DFT results

crystal & space group & case & method & remark & result & measured \\
\hline
tetragonal CsAgO & I4/mmm, tetragonal & ε_biax = +2% in the (001) plane, all other strains zero & DFT (PBE) & - & strain energy per atom 3.343 meV/atom; mean biaxial stress (tension positive) 0.893 GPa & - \\
rhombohedral ordered Cs0.5Na0.5F & R-3m, rhombohedral & - & SevenNet-0 (machine-learned potential) & - & c44 13.81 GPa; Hill-averaged Poisson ratio 0.335; longitudinal sound velocity v_l (polycrystalline) 3.119 km s⁻¹; polycrystalline shear wave velocity 1.554 km s⁻¹; elastic-constant Debye temperature T_D 190.8 K & - \\
orthorhombic WO3 & Cmcm, orthorhombic & uniaxially strained by -3% along [100], zero transverse strain & DFT (PBEsol) & - & average electron effective mass 0.34 m_e & unstrained WO3 (P21/c): electron mass 0.9 m_e (298 K, approximate value) \\
monoclinic NbW2MoSi8 & P2/m, monoclinic & +1.5% (010) biaxial strain & DFT-LDA & - & average volume per atom 13.7 Å3/atom & - \\
rhombohedral ordered Cd0.5Hg0.5Se & R3m, rhombohedral & - & r2SCAN meta-GGA & doubtful: it includes the strain energy of another functional's geometry & relative total energy (P3m1 phase taken as zero) -2.17 meV/atom & - \\
monoclinic YAlO3 & Cm, monoclinic & - & SCAN & - & average electron effective mass 0.42 m_e & - \\
tetragonal NaGdO2 & I4_1/amd, tetragonal & +3% (001) biaxial strain & DFT (PBEsol) & - & max. atomic spin moment m_s 6.896 Bohr magnetons & - \\
Ti2NbTa2C5 & C2/m & +2.25% biaxial strain in the (100) plane, other dimensions held & DFT (PBE) & - & nearest-neighbor distance averaged over all atoms 2.198 angstrom; shortest C–X distance (X in the first shell) 2.176 angstrom; d_max from C to its first coordination shell 2.295 angstrom & - \\
hexagonal TaNb5N6 & P-6m2, hexagonal & - & r2SCAN meta-GGA & - & average volume per atom 10.9 Å3/atom & - \\
GeNbCSn & P3m1 & - & MACE-MPA-0 (machine-learned potential) & - & lowest optical phonon frequency at Γ (imaginary shown as negative) -40.29 cm-1 & - \\
InGaBiI & P63mc & - & vdW-DF-cx & doubtful & density of electronic states g(E) within roughly 0.2 eV on either side of the Fermi level 0.094 states/eV per atom & - \\
bcc Fe & Im-3m & - & DFT (PBEsol) & - & bulk elastic modulus 222 GPa & bulk modulus 168 GPa (bcc) \\
monoclinic Zn4SiS6 & Cc, monoclinic & - & DFT (PBEsol) & - & calculated direct band gap 1.581 eV & - \\
orthorhombic As3N5 & Imm2, orthorhombic & ε_biax = +2.4% in the (100) plane, all other strains zero & r2SCAN meta-GGA & - & average electron effective mass 0.27 m_e & - \\
ScLu2AlO6 & R3 & - & WC & - & formation energy from the elements -3.58 eV per atom & - \\
gamma-GaSe & R3m, rhombohedral & +1% (0001) biaxial strain & PBE0@PBE & doubtful: the step to a band edge, which was taken from another method's bands, may not hold here & calculated VBM–CBM gap 1.59 eV & unstrained GaSe (R3m): band gap 2.1 eV (Photoluminescence) \\